Computed values

Compound  Space group  System  Theory  Remark  Result  lab value
monoclinic MnFe3B4  Pc  -  MACE-MPA-0 (machine-learned potential)  -  transverse speed of sound in a polycrystal 5.037 km/s; elastic Debye temperature 835.0 K  -
tetragonal Co3Si  I4/mmm  -  GGA-PBEsol  doubtful  density of states within about 0.4 eV of the Fermi level 1.270 states/eV per atom  -
(100) orthorhombic Al2BP3 surface  Imm2  7.2 Å thin film  r2SCAN+D3(BJ)  -  electron affinity 4.60 eV  -
monoclinic MnCo2Pd3Ni9  Cm  -  r²SCAN  doubtful: it includes the strain energy of another functional's geometry  energy of mixing from CoPdNi3 and MnPdNi3 in the R3m structure -27.52 meV/atom  -
hexagonal LaYPd4Al2  P-6m2  Cd incorporated on the Al sublattice, substitution level 1/8  PET-MAD-S 1.6 (machine-learned potential)  -  substitution energy 0.89 eV  -
Ca2AlBiO6  P21/c  (010) surface, 11.1 Å film  HSE  -  mean distance to the nearest neighbour 1.988 Å; distance between the film's outermost nuclei 10.53 Å; shortest distance between two atoms 1.753 Å  -
orthorhombic Ta3MoSi2  Fmm2  -  PBEsol+DMFT  -  largest lasting moment of a d shell in the paramagnet 0.146 μB; largest instantaneous moment of a d shell 1.757 μB; mass enhancement of the quasiparticles 1.041  -
La6RhSb2  P31m  Bi substituting for Sb, 1 in 6  r²SCAN  doubtful: it includes the strain energy of another functional's geometry  substitution energy 0.49 eV  -
(110) monoclinic W4B3 surface  C2/m  11.8 Å thin film  HSE  -  theoretical band gap 0.00 eV  -
trigonal MgAs2O6  P-31m  -  SCAN+rVV10  doubtful: it includes the strain energy of another functional's geometry  formation energy -1.89 eV per atom  -
KPtF6  R-3m  (11-20) surface, 7.6 Å film  r2SCAN+D3(BJ)+SOC  doubtful: the average over energy may be far from the value at the Fermi level itself, and can even change the other way  density of states within about 0.2 eV of the Fermi level 0.703 states/eV per atom  -
HfCo6Si6  P6/mmm  -  SCAN  -  density of states within about 0.4 eV of the Fermi level 0.486 states/eV per atom  -
tetragonal PtB  I4/mmm  -  r2SCAN+D3(BJ)-ATM+SOC  -  volume 13.6 Å³ per atom  PtB (P63/mmc): volume 9.91 Å³/atom (diffraction)
tetragonal NiCu2Si  I-4m2  neutral vacant Ni site, 32-atom supercell, referenced to the pure elements  r2SCAN-L  doubtful: it includes the strain energy of another functional's geometry  formation energy 0.87 eV  -
monoclinic Au4In5Sn3  Cm  Al incorporated on the In sublattice (site 3 of 5), substitution level 1/15  PET-MAD-S 1.6 (machine-learned potential)  -  substitution energy 0.04 eV  -
YbPdZn  Pnma  (001) surface, 7.8 Å film  GGA-PBEsol  doubtful: the average over energy may be far from the value at the Fermi level itself, and can even change the other way  density of states within about 0.2 eV of the Fermi level 2.546 states/eV per atom  -